Simulation summary

compound & space group & case & theory & remark & result & experimental value \\
\hline
OSnTi$_{3}$ & Cmcm & - & DFT-r2SCAN & - & elastic shear modulus 48 GPa; Young's modulus 130 GPa & - \\
In$_{2}$O$_{9}$Si$_{4}$ & P6$_{3}$/m & - & the study of doping limits (r2SCAN, against HSE06's band edges) & - & Fermi-level limit for hole doping, measured upward from the top of the valence band 1.56 eV; n-type pinning energy below the CBM 1.69 eV & - \\
O$_{48}$PtSi$_{23}$ & Cmmm & - & r2SCAN0 & - & theoretical band gap 6.39 eV & - \\
Zn8Be8Ge15WN32 & P-4 & - & B3LYP & the magnetic order is undecided & magnetic moment 0.03 μB per atom & - \\
Mg3Zn2O5 & R-3m & - & the study of doping limits (r2SCAN, against HSE06's band edges) & - & Fermi-level limit for hole doping, measured upward from the top of the valence band 0.56 eV; n-type pinning energy below the CBM 0.82 eV & - \\
CSTm$_{2}$ & R$\bar{3}$m & - & r2SCAN+rVV10 & - & calculated density 8.98 g/cm^3; energy relative to competing phases -89 meV/atom & - \\
As$_{3}$CdLuZn$_{2}$ & P$\bar{3}$m1 & - & DFT-r2SCAN & - & calculated density 6.91 g/cm^3; energy of cohesion 2.96 eV atom⁻¹; electronic DOS g(E$_{F}$) 0.345 per eV per atom & - \\
As$_{2}$Ge$_{5}$Te$_{8}$ & P$\bar{3}$m1 & - & DFT-HSE06 & - & theoretical direct band gap 0.36 eV; theoretical band gap with SOC 0.12 eV & - \\
potassium fluoborate & P2$_{1}$3 & - & DFT-r2SCAN & - & equilibrium crystal shape (ECS) flatness 1; elongation of the equilibrium crystal shape 1; formation energy of a 5-nanometer particle -3.209 eV atom⁻¹ & - \\
spinel CdIn2Se4 & Fd-3m & - & r2SCAN+rVV10 & - & magnetic moment 0.00 μB per atom & - \\
Li$_{10}$Lu$_{10}$O$_{19}$ & P2 & - & DFT-r2SCAN & - & calculated density 7.38 g/cm^3; energy relative to competing phases 27 meV/atom; energy of cohesion 5.98 eV atom⁻¹ & - \\
S$_{29}$Ta$_{14}$ & P1 & - & r2SCAN+rVV10 & - & largest atomic magnetic moment 0.28 μB; magnetization 0.00 T; magnitude of the spin polarisation of the Fermi-level density of states 0.00 %; FM stabilisation energy against the most favourable competing order -7 meV per magnetic atom & - \\
NaSe$_{2}$Ta & P6$_{3}$/mmc & - & r2SCAN+rVV10 & - & energy relative to competing phases -17 meV/atom & - \\
CuH$_{2}$S$_{4}$ & C2/m & (100) facet & r2SCAN+rVV10 & - & E$_{vac}$ − E$_{F}$ 5.18 eV & - \\
Cl$_{4}$Cs$_{3}$Mg$_{4}$NaTe$_{4}$ & P$\bar{4}$3m & - & r2SCAN+rVV10 & - & magnetic moment 0.00 μB per atom & - \\
Mg4BeGa4 & C2/m & (20-1) surface & DFT-r2SCAN & - & surface energy σ 0.81 J/m^2 & - \\
KIn3C2 & Immm & - & DFT-r2SCAN & - & enthalpy of formation -0.14 eV atom⁻¹ & - \\
Ni$_{2}$OsTa & Cmcm & - & DFT-r2SCAN & - & calculated density 15.59 g/cm^3; energy of cohesion 6.57 eV atom⁻¹; electronic DOS g(E$_{F}$) 0.74 per eV per atom & - \\
AlFe$_{3}$Te$_{2}$ & P6$_{3}$/mmc & - & DFT-r2SCAN & the magnetic order is undecided & largest atomic magnetic moment 2.84 μB; magnetization 0.69 T; magnitude of the spin polarisation of the Fermi-level density of states 21 %; FM stabilisation energy against the most favourable competing order 2 meV per magnetic atom & - \\
ε-Al$_{8}$Fe$_{5}$ & - & - & DFT-r2SCAN & - & current spin polarization P (majority minus minority) 0.00 %; lowest Drude plasma frequency in any crystal direction 1.05 eV; ħω_p (largest principal component) 1.05 eV; product of bulk resistivity and electron mean free path 60.2 10⁻¹⁶ Ω m²; ρλ figure of merit along the optimum axis 60.2 10⁻¹⁶ Ω m²; resistivity × electron MFP, worst axis 60.2 10⁻¹⁶ Ω m² & - \\
CsCu$_{2}$S$_{4}$V & P222$_{1}$ & (001) facet & HSE06, as a correction to r2SCAN+rVV10 & - & E$_{vac}$ − E$_{VBM}$ (HSE06) 3.11 eV; HSE06 electron affinity of the most stable surface 1.09 eV & - \\
CaCoRuSi$_{2}$ & P4/nmm & - & DFT-r2SCAN & - & volume per atom 16.0 A^3/atom & - \\
germanium arsenide & C2/c & - & DFT-r2SCAN & - & calculated density 4.56 g/cm^3 & GeAs (tetragonal high-pressure phase (distorted NaCl), quenched, I4mm): density = 6.1 g/cm³ (X-ray density) \\
HfN$_{2}$Zr$_{3}$ & P$\bar{3}$m1 & - & DFT-r2SCAN & - & enthalpy of formation -1.35 eV atom⁻¹ & - \\
Mg$_{3}$O$_{6}$Sc$_{2}$ & C2/m & - & DFT-HSE06 & - & volume per atom 10.8 A^3/atom & - \\
CuRh2O4 & I41/amd & - & r2SCAN+U & - & volume per atom 10.9 A^3/atom & volume = 10.76 Å³/atom (295 K, diffraction) \\
AcNi2Sb2 & P4/nmm & (112) surface, no spin & DFT-r2SCAN & - & surface energy σ 0.84 J/m^2 & - \\
Li$_{2}$N$_{2}$Ti & P4$_{2}$/nmc & - & DFT-r2SCAN & - & volume per atom 10.1 A^3/atom & - \\
Fe$_{3}$GeMn$_{2}$Si$_{2}$ & Cmcm & H in an interstitial position (H$_\text{i}$) & DFT-r2SCAN & - & binding energy E$_{b}$ of one inserted H atom -0.03 eV; volume occupied by a single inserted H atom 1.1 Å3; change in total magnetization of the cell upon insertion of one H atom -0.03 μB; net moment loss −ΔM on addition of one H atom 0.03 μB & - \\
BBr$_{6}$I$_{2}$NdY & P1 & - & DFT-HSE06 & 4f levels left out & theoretical direct band gap 3.55 eV; theoretical band gap with SOC 3.39 eV & - \\
F$_{2}$Nb$_{4}$O$_{12}$Sr$_{3}$ & C2/c & - & DFT-r2SCAN & - & calculated density 4.95 g/cm^3; energy of cohesion 6.46 eV atom⁻¹ & - \\
KNb$_{3}$Pb$_{3}$Sn$_{2}$Ti$_{6}$ & I4mm & - & r2SCAN+rVV10 & - & calculated density 7.26 g/cm^3; energy relative to competing phases 279 meV/atom; energy of cohesion 4.49 eV atom⁻¹; electronic DOS g(E$_{F}$) 0.72 per eV per atom & - \\